Calculated properties

L12 ScAl$_3$ (space group Pm$\bar{3}$m) by vdW-DF3-opt2 -> elastic constant C33 185 GPa, elastic constant C44 70.8 GPa, elastic constant C66 70.8 GPa
Ti$_2$AlC MAX phase (space group P6$_3$/mmc) by GGA-PBE -> isotropic shear modulus 114 GPa, isotropic Young's modulus 267 GPa, isotropic Poisson's ratio 0.176, elastic constant C11 303 GPa, elastic constant C12 62.2 GPa, elastic constant C13 59.6 GPa [measured: shear modulus = 116 GPa (ceramic), Young's modulus = 277 GPa (MAX phase), Poisson's ratio = 0.19]
CsLu$_7$S$_{11}$ (space group Cmce) by revPBE -> lattice constant a 15.567 Å, lattice constant b 13.540 Å, lattice constant c 19.064 Å [measured: a = 15.228, b = 13.357, c = 18.777 Å (293 K, diffraction, on the paper's own axes)]
RuIn$_3$ (space group P4$_2$/mnm), with r2SCAN cell and atomic positions by DD-RSH-CAM with spin-orbit coupling -> computed band gap 0.4 eV
YAu2 (space group I4/mmm) by PBE+D3 -> lattice constant a 3.691 Å, lattice constant c 8.989 Å [measured: a = 3.691, c = 8.959 Å (MoSi2 type)]
LiBaB$_9$O$_{15}$ (space group R$\bar{3}$c) by r²SCAN+rVV10 -> energy of formation -2.7 eV per atom
hexagonal close-packed Ru by r²SCAN+rVV10 -> elastic constant C33 713 GPa, elastic constant C44 204 GPa, elastic constant C66 212 GPa [measured: C33 = 626 GPa (single crystal, 295 K, picosecond acoustics), C44 = 180.6 GPa (hcp, single crystal, 298 K, adiabatic), C66 = 187.4 GPa (hexagonal, single crystal, 298 K)]
stannite-type Cu$_2$ZnSnSe$_4$ by B3LYP -> computed least direct gap 0.78 eV [measured: Cu2ZnSnSe4 (I-4): band gap = 1.0 eV]